Calculated properties

compound & space group & theory & result & experiment \\
\hline
Fe$_3$CrO$_6$ & R32 & r2SCAN+U & largest local moment 3.93 μB; energy advantage of parallel spin alignment over the best alternative arrangement -197 meV per magnetic atom & - \\
PdS$_2$Br$_6$ & C2 & r2SCAN+rVV10 & atomic volume 31.5 Å3/atom & - \\
SrAg2 & P6/mmm & r2SCAN meta-GGA & bulk modulus B 42 GPa & - \\
Ba2Zn4BiAs3 & P21/m & HSE06 hybrid DFT & theoretical E$_g$ 0.30 eV & - \\
KCrN$_2$H$_2$ & R-3m & r2SCAN meta-GGA & total magnetic moment per atom 0.00 μB per atom & - \\
Sr3Cd2As4 & C2/m & r2SCAN meta-GGA & E$_f$ -1.00 eV per atom & - \\
ZrS$_2$ & P-3m1 & HSE06+D3 & atomic volume 21.4 Å3/atom & - \\
BaAg$_2$S$_2$ & P-3m1 & r2SCAN meta-GGA & atomic volume 24.1 Å3/atom & volume 23.97 Å³/atom (diffraction) \\